First-principles data

ZrHf2N4 [#160], oxygen substituting for nitrogen (O_N) (site 3 of 4), dopant: O, 6.25% by PBEsol -> lattice constant a 6.370 Å, lattice constant c 15.68 Å, mean distance from the doped site to its 4 nearest neighbours 2.209 Å, change in volume per atom -0.241 %
SnBiSbTe4 [R3m], As substituting for Te (next to 3 Bi and 3 Sn), 1 in 16 by rev-vdW-DF2 -> lattice constant a 4.366 Å, lattice constant c 41.37 Å, mean distance from the doped site to its 6 nearest neighbours 3.030 Å, change in volume per atom -2.480 %
ordered Sn0.5Si0.5O2 [#65], +1.5% biaxial strain in the (001) plane, {001} in the parent tetragonal cell by PBEsol -> lattice constant a 6.370 Å, lattice constant b 6.533 Å, lattice constant c 2.929 Å
Mg11InZn8O20 [#166] by PBE -> lattice constant a 6.138 Å, lattice constant c 37.49 Å
Al4PAsSb2 [R3m] by PBE -> lattice constant a 4.190 Å, lattice constant c 41.14 Å
RuCoSi2 [#123] by PBEsol -> lattice constant a 2.874 Å, lattice constant c 5.520 Å, density 7.872 g/cm³, mean distance to the nearest neighbour 2.433 Å, shortest distance between two atoms 2.407 Å
NiAs-type NiBi [P63/mmc], Sb substituting for Bi, 6.25% Sb by PBEsol -> lattice constant a 4.093 Å, lattice constant c 5.164 Å, mean distance from the doped site to its 6 nearest neighbours 2.614 Å, change in volume per atom -0.744 %
PdCoO2 delafossite by PBEsol -> lattice constant a 2.814 Å, lattice constant c 17.63 Å [observed: a = 2.83, c = 17.745 Å (3R delafossite, powder X-ray diffraction)]